Within PBE, L10 NiFe (space group P4/mmm) is found to have a lowest zone-center optical phonon frequency (negative if imaginary) of 200.7 cm-1.

TaNb<sub>2</sub>N<sub>3</sub> (space group P-3m1) (pressurized to 2.5 GPa) was studied in MACE-MPA-0 (machine-learned potential), where its cell volume per atom equals 11.0 Å3/atom.

ScH<sub>2</sub>Cl (space group P6/mmm) was studied in PBEsol, where its lowest zone-center optical phonon frequency (negative if imaginary) equals 65.14 cm-1.

Within GFN1-xTB (tight binding), 2H-tungsten diselenide (space group P6<sub>3</sub>/mmc) ((0001)-plane biaxial strain: +0.75%) is found to have a calculated lowest direct band-gap energy E<sub>dir</sub> of 1.861 eV. Experimentally, unstrained WSe2 (P63/mmc) has a smallest direct gap of 1.69 eV (0 K, reflectance of the A exciton).

CuGaO<sub>2</sub> (copper gallium oxide) (space group R3m) was studied in SevenNet-l3i5 (machine-learned potential), where its cell volume per atom equals 12.4 Å3/atom. In the lab, CuGaO2 (R-3m) shows a volume of 11.32 Å³/atom (diffraction).

Within PBEsol, Zr<sub>4</sub>Al<sub>2</sub>CN (space group P-3m1) is found to have a D(E) averaged from about 0.2 eV below to about 0.2 eV above E<sub>F</sub> of 0.378 states/eV per atom.

NiHf<sub>2</sub>O<sub>5</sub> (space group Cmcm) was studied in PBE+U, where its maximum spin magnetic moment on a single atom equals 1.800 Bohr magnetons.

Within LDA, Ti3C2Si (space group P63/mmc) is found to have a D(E) averaged from about 0.4 eV below to about 0.4 eV above E<sub>F</sub> of 0.315 states/eV per atom.